Calculated properties

| compound | symmetry | case | method | remark | net magnetic moment μ [Bohr magnetons per atom] | observed |
|---|---|---|---|---|---|---|
| intermetallic NiMn | R$\bar{3}$m | - | WC | - | 0.00 | - |
| V3Sb2Se3 | P-62m | +1.2% uniaxial strain along [0001] | GGA-PBEsol | - | 0.45 | - |
| iron carbide (Fe$_{3}$C$_{4}$) | Fd$\bar{3}$m | constrained to the Fe$_{3}$O$_{4}$ lattice | GGA-PBEsol | - | 0.47 | - |
| intermetallic Co$_{3}$Ni$_{4}$Cu$_{3}$ | P3m1 | -2% biaxial strain parallel to (0001) | GGA-PBEsol | - | 0.66 | - |
| Ni2Cu3Al | Pm | - | GGA-PBEsol | - | 0.07 | - |
| lithium zinc cobalt fluoride (Li$_{2}$ZnCoF$_{7}$) | Imma | - | PBE+U | - | 0.00 | - |
| Li4CuMnO4 | P2/m | - | GGA-PBE | - | 0.40 | - |
| intermetallic TiNi$_{15}$Al$_{4}$ | P4/mmm | - | GGA-PBE | - | 0.13 | - |
| TiVCl6 | P-31m | -0.8% uniaxial strain along [0001] | vdW-DF-cx | - | 0.24 | - |
| titanium tribromide (TiBr$_{3}$) | - | free-standing 2D crystal, uniaxial strain of +0.75% parallel to the shortest primitive vector | r²SCAN | - | 0.25 | - |
| Cu3Au-type MnNi$_{3}$ | - | - | AM05 | - | 1.05 | saturation moment per atom = 1.02 μB (Cu3Au type (L1_2)) |
| NiClI | - | sheet, +0.5% biaxial strain in its plane | LDA+U | - | 0.67 | - |
| iron monoboride (FeB) | I4$_{1}$/amd | constrained to the MoB lattice | rev-vdW-DF2 | - | 1.06 | unstrained FeB (Pnma): saturation moment per atom = 0.56 μB (extrapolated to 0 K) |
| MnSr$_{2}$N$_{2}$F$_{2}$ | I4/mmm | pressure: 10 GPa | GGA-PBE | - | 0.24 | - |
| spinel Ni$_{2}$ZnO$_{4}$ | - | - | GGA-PBE | - | 0.29 | - |
| FeMnSSe | - | free-standing 2D crystal | HSE | doubtful | 0.25 | - |
| MnFePt2 | P2/m | on the lattice of MnFeCo2 | GGA-PBE | - | 1.33 | - |
| olivine-type NiLiAsO$_{4}$ | - | - | r²SCAN | - | 0.00 | - |
| PbRuO4 | Cmmm | - | AM05 | - | 0.00 | - |
| intermetallic SmCo2Al3 | P6/mmm | +1.5% biaxial strain in the (0001) plane | r²SCAN | - | 1.12 | - |
| triiron silicide (Fe$_{3}$Si) | Pm$\bar{3}$m | - | LDA (VWN) | - | 1.44 | Fe3Si (D0_3, Fm-3m): saturation moment per atom = 1.27 μB (6.5 K, bulk, prepared at 800 C) |
| molybdenum manganese carbide (Mo$_{4}$Mn$_{2}$C) | Fd$\bar{3}$m | - | GGA-PBE | - | 0.32 | - |
| vanadium niobium sulfide (VNbS$_{4}$) | P2$_{1}$/c | - | HSE06+D3(BJ) | - | 0.33 | - |
| intermetallic CoCu | Pm$\bar{3}$m | - | r²SCAN | - | 0.90 | - |
| lutetium nickel carbide (Lu$_{4}$Ni$_{13}$C$_{4}$) | Cmmm | - | GGA-PBE | - | 0.00 | - |
| intermetallic IrCoAl$_{2}$ | P4/mmm | +2% [110] uniaxial strain | WC | - | 0.05 | - |
| NiFe | R-3m | +0.5% biaxial strain in the (0001) plane | GGA-PBE | - | 1.55 | unstrained NiFe (alloy, Fm-3m): saturation moment per atom = 1.64 μB (magnetic induction) |
| ZrVS$_{2}$Se$_{2}$ | P3m1 | constrained to the HfZrS$_{2}$Se$_{2}$ lattice | PBE+D3(BJ) | - | 0.17 | - |
| hafnium niobium vanadium oxide (HfNbV$_{2}$O$_{8}$) | P2/m | - | LDA | - | 0.24 | - |
| cubic potassium hexabromorhenate | Fm$\bar{3}$m | +2% biaxial strain parallel to (111) | revTPSS | not the ground state | 0.33 | - |
| mercury chromium germanide (Hg$_{2}$CrGe$_{2}$) | Imm2 | - | r²SCAN | - | 0.79 | - |
| vanadium tantalum selenide (VTaSe$_{4}$) | P$\bar{6}$m2 | - | LDA (VWN) | - | 0.12 | - |